Computed values

MACE-MPA-0+D3(BJ) (machine-learned potential) gives indium gallium aluminum nitride (InGaAl4N6) (#156) (+2.4% biaxial strain in the (11-20) plane) a strain energy Es of 13.99 meV/atom and an average in-plane stress (tensile positive) of 8.248 GPa.

vdW-DF2 predicts that NiAg intermetallic (#166) (remark: without LO-TO splitting) has a highest optical phonon frequency at Γ of 217 cm⁻¹.

HSE06@PBE gives Rb2SnF6 (rubidium hexafluorostannate(IV)) (#164) (on the lattice of Cs2SnF6) a calculated electronic band gap of 7.56 eV.

PET-OMAD-S (machine-learned potential) gives zirconium cobalt boride (ZrCo3B2) (#191) (+2% uniaxial strain along [11-20]) a mean atomic volume of 10.1 Å^3/atom. As measured, unstrained ZrCo3B2 (P6/mmm) has a volume of 10.39 Å³/atom (diffraction).

rev-vdW-DF2 gives Sn2Ge2SSe3 (#6) a lattice parameter along the a axis of 4.476 Å, a b-axis lattice constant of 3.980 Å, a length of lattice vector c of 11.15 Å, a theoretical density of 5.446 g cm⁻³, an average distance from each atom to its closest neighbor of 2.639 Å and a ∠(a, c) of the conventional cell of 90.12 deg.

GFN1-xTB (tight binding) predicts that Al5PAs4 (#160) has a mean atomic volume of 21.6 Å^3/atom.

DFT (LDA) predicts that Na2O (Fm-3m) (+1.5% shear strain between [001] and [110]) has an average electron effective mass of 0.33 m_0.

DFT (LDA) predicts that InAlAsSb (#160) (remark: doubtful: it includes the strain energy of another functional's geometry) has a ΔEf of -0.14 eV per atom.

AM05+U predicts that barium strontium titanium oxide (Ba2SrTi3O9) (#65) has a calculated electronic band gap of 2.11 eV.

DFT (PBEsol) gives In2GeGa2Te5 (#160) a mean atomic volume of 26.6 Å^3/atom.

DFT (r2SCAN) gives MoPb2 intermetallic (#180) a lowest Γ-point phonon frequency excluding acoustic modes (imaginary reported as negative) of 46.86 cm⁻¹.

HSE06@PBE predicts that Sr2H2ClBr (#99) (at 12 GPa) has a calculated electronic band gap of 4.18 eV.

DFT (PBE) gives delafossite LaCuO2 (R-3m) (+1.5% biaxial strain in the (0001) plane) a strain perpendicular to the (0001) plane of -1.092 %.

PET-OMat-S (machine-learned potential) predicts that scandium aluminum nitride (ScAlN2) (#123) has an arithmetic mean of the Voigt and Reuss shear moduli of 164.1 GPa, a VRH Young's modulus of 390.2 GPa, a stiffness matrix element C11 of 454.7 GPa, a stiffness matrix element C12 of 55.06 GPa, a stiffness matrix element C13 of 123.8 GPa and a stiffness matrix element C33 of 368.3 GPa.

DFT (PBEsol) predicts that titanium vanadium tantalum carbide (Ti2VTa2C5) (#166) (-0.75% biaxial strain in the (0001) plane) has a mean atomic volume of 10.0 Å^3/atom.

DFT (PBEsol) predicts that cubic perovskite yttrium monoaluminate has a mean atomic volume of 10.0 Å^3/atom. As measured, YAlO3 (P63/mmc) has a volume of 12.34 Å³/atom (diffraction).